| formula | symmetry | case | measured | functional | remark | result |
|---|---|---|---|---|---|---|
| TaVMoSi6 | P2 | +1.2% biaxial strain in the (001) plane | - | PBE | - | lattice constant a 4.733 Å; lattice constant b 6.575 Å; lattice constant c 4.681 Å; density 6.529 g/cm³; mean distance to the nearest neighbour 2.549 Å; shortest distance from Si to its first shell of neighbours 2.528 Å |
| CsPbCl2I | #47 | - | - | PBE | - | lattice constant a 4.625 Å; lattice constant b 5.623 Å; lattice constant c 16.37 Å; density 4.195 g/cm³; mean distance to the nearest neighbour 3.165 Å |
| TiSiC2 | P3m1 | -2.4% uniaxial strain along [11-20] | - | PBEsol | - | lattice constant a 3.183 Å; lattice constant c 15.93 Å; density 3.618 g/cm³; mean distance to the nearest neighbour 1.930 Å; shortest distance from Ti to its first shell of neighbours 1.972 Å; longest distance from Ti to its first shell of neighbours 2.071 Å |
| W2Mo2S3Se5 | P3m1 | - | - | PBE+D3(BJ) | - | lattice constant a 3.228 Å; lattice constant c 25.04 Å; density 7.718 g/cm³; mean distance to the nearest neighbour 2.479 Å |
| gamma-HMnO2 | P21/c | at 16 GPa | HMnO2 (P21/c): a = 5.3, b = 5.278, c = 5.307 Å (on the paper's own axes); HMnO2 (monoclinic, P21/c) at ambient pressure: density 4.3 g/cm³ (298 K) | r2SCAN | - | lattice constant a 5.098 Å; lattice constant b 5.021 Å; lattice constant c 5.155 Å; density 4.827 g/cm³; mean distance to the nearest neighbour 1.344 Å; shortest distance from H to its first shell of neighbours 1.047 Å |
| intermetallic Pt2CoNi2Al5 | #12 | - | - | PBEsol | - | lattice constant a 12.70 Å; lattice constant b 4.108 Å; lattice constant c 5.121 Å; density 9.135 g/cm³; mean distance to the nearest neighbour 2.479 Å; β of the conventional cell 107.3 ° |
| BiSbSeTe2 | - | isolated sheet | - | PBEsol | - | lattice constant a 4.217 Å; mean distance to the nearest neighbour 2.962 Å; height between the outermost atoms 7.298 Å; shortest distance from Te to its first shell of neighbours 2.978 Å; longest distance from Te to its first shell of neighbours 3.219 Å |
| H3TeCCl3 | #14 | - | a = 10.307 Å (crystal structure determination, on the paper's own axes) | r2SCAN+D3(BJ) | doubtful | lattice constant a 10.27 Å; lattice constant b 6.318 Å |
| Mn2CoNi | P4/mmm | - | - | r2SCAN | - | lattice constant a 2.881 Å; lattice constant c 5.781 Å; density 7.873 g/cm³; mean distance to the nearest neighbour 2.487 Å |
| V4HCl | P-1 | - | - | PBE | - | lattice constant a 2.771 Å; lattice constant b 5.035 Å; lattice constant c 5.268 Å; density 5.514 g/cm³; mean distance to the nearest neighbour 2.155 Å |
| SnSi2Ge3 | #119 | biaxial ε∥ = -1.5%, (001) plane | - | PBE | - | lattice constant a 4.032 Å; lattice constant c 17.61 Å; density 4.556 g/cm³; mean distance to the nearest neighbour 2.464 Å; shortest distance from Sn to its first shell of neighbours 2.613 Å; longest distance from Sn to its first shell of neighbours 2.613 Å |
| europium palladium silicide (Eu3Pd5Si) | #74 | - | - | PBE+U | - | lattice constant a 7.684 Å; lattice constant b 13.11 Å; lattice constant c 7.644 Å |